Co15Th2Zn2 (R-3m) was studied in r2SCAN meta-GGA, where its V/N equals 13.2 A^3/atom.
Within PBE0, CNa2O3 (C2/m) is found to have a V/N of 11.5 A^3/atom. Measurements on it find a volume of 11.52 Å³/atom (diffraction).
Within r2SCAN+rVV10, AgSbSe2 (R-3m) is found to have a V/N of 23.4 A^3/atom.
Mn2Hf3O8 (R-3m) was studied in GGA-PBE, where its V/N equals 13.4 A^3/atom.
Within HSE06 hybrid DFT, AlBO4Sr (P63) is found to have a V/N of 11.8 A^3/atom.
Within r2SCAN+U, LiZnNiF6 (Cmmm) is found to have a V/N of 10.7 A^3/atom.
Co2Ni6Al5Si3 (R3) was studied in GGA-PBE, where its V/N equals 11.8 A^3/atom.
Within r2SCAN meta-GGA, F6SnSrXe2 (Fm-3m) is found to have a V/N of 19.4 A^3/atom.